DFT results

r²SCAN run on rhombohedral LiLaSnP2 (space group R-3m) finished: atomic volume = 23.7 Å³ per atom
r²SCAN run on tetragonal AlPaO4 (space group I4_1/amd) finished: atomic volume = 12.8 Å³ per atom
HSE run on orthorhombic Li2CaGe (space group Pnma) finished: atomic volume = 21.2 Å³ per atom
rev-vdW-DF2 run on orthorhombic LiBOF2 (space group C222_1) finished: atomic volume = 9.0 Å³ per atom
GGA-PBE run on monoclinic La2Lu4O9 (space group C2/m) finished: atomic volume = 14.5 Å³ per atom
r²SCAN run on Na3Li (space group Cmmm) finished: atomic volume = 33.6 Å³ per atom
r2SCAN+rVV10 run on tetragonal ordered Rb0.5K0.5MgP (space group P4/nmm) finished: atomic volume = 25.4 Å³ per atom
r2SCAN+rVV10 run on orthorhombic TlNbB2O6 (space group Pmn2_1) finished: atomic volume = 13.6 Å³ per atom [observed: TlNbB2O6 (Pna21): volume 13.69 Å³/atom (diffraction)]
r2SCAN+rVV10 run on cubic cobalt(II,III) oxide (Co3O4) (space group Fd-3m) finished: atomic volume = 9.2 Å³ per atom [observed: volume 9.43 Å³/atom (296 K, diffraction)]
GGA-PBE run on cubic Ba2HgSn (space group Fm-3m) finished: atomic volume = 38.1 Å³ per atom
r2SCAN+rVV10 run on orthorhombic Rb3Pt2Ag (space group Ibam) finished: atomic volume = 35.7 Å³ per atom
r2SCAN+rVV10 run on tetragonal Cs2NaPdCl6 (space group I4/mmm) finished: atomic volume = 27.2 Å³ per atom
r2SCAN+U run on orthorhombic sodium manganese trifluoride (NaMnF3) (space group Fdd2) finished: atomic volume = 14.3 Å³ per atom [observed: NaMnF3 (Pnma): volume 12.76 Å³/atom (diffraction)]
r²SCAN run on α-rhodium(III) oxide finished: atomic volume = 10.6 Å³ per atom
r²SCAN run on rhombohedral TiFeCoGe (space group R-3m) finished: atomic volume = 12.2 Å³ per atom
r²SCAN run on HfTaO3N (space group P21) finished: atomic volume = 10.9 Å³ per atom
r²SCAN run on tetragonal Ca2Pd2In (space group P4/mbm) finished: atomic volume = 22.6 Å³ per atom
HSE run on monoclinic Lu3AlO6 (space group P2_1/c) finished: atomic volume = 11.5 Å³ per atom
GGA-PBE run on orthorhombic NaBaPtP (space group Pnma) finished: atomic volume = 24.1 Å³ per atom
r2SCAN+U run on tetragonal cobalt manganite (CoMn2O4) (space group I4_1/amd) finished: atomic volume = 10.9 Å³ per atom
r2SCAN+rVV10 run on hexagonal NaNb3Se6 (space group P-62m) finished: atomic volume = 25.5 Å³ per atom
r²SCAN run on rhombohedral Ca4VO5 (space group R-3m) finished: atomic volume = 12.8 Å³ per atom
r²SCAN run on trigonal AgCd (space group P31m) finished: atomic volume = 18.7 Å³ per atom [observed: AgCd (Pm-3m): volume 18.46 Å³/atom (diffraction)]
r2SCAN+rVV10 run on Rb2CaPbBr6 (space group P4/m) finished: atomic volume = 36.4 Å³ per atom